DFT results

- 8H-zinc sulfide: an optimally tuned hybrid with spin-orbit coupling calculated energy gap 4.09 eV; vs experimental value: band gap 3.83 eV (8H)
- Li2SiTe4Zn in #82: HSE06 calculated energy gap 2.35 eV
- BCa2FN2 in #62: HSE06 calculated energy gap 4.13 eV
- strontium manganese oxide (Sr2MnO4) in #139: r²SCAN+U calculated energy gap 1.22 eV
- bunsenite (nickel oxide): HSE06 calculated energy gap 4.58 eV; vs experimental value: band gap 3.8 eV (rocksalt, reflectance)
- Mg2Si (magnesium silicide) in #225: DD-RSH-CAM calculated energy gap 0.54 eV; vs experimental value: band gap 0.77 eV (cubic)
- zirconium tantalum nitride (ZrTa3N4) in #221: r²SCAN calculated energy gap 0.00 eV
- hexagonal GaO3Y in #185: an optimally tuned hybrid with spin-orbit coupling calculated energy gap 5.47 eV
- gadolinium nickel silicide (GdNiSi3) in #65: r²SCAN+rVV10 calculated energy gap 0.00 eV
- HgAl4As4S in R3m: HSE06 calculated energy gap 2.02 eV
- AsCuGa2S2 in #119: r²SCAN calculated energy gap 0.38 eV
- Ga2Ge2O7 in P21/c: HSE06 calculated energy gap 4.52 eV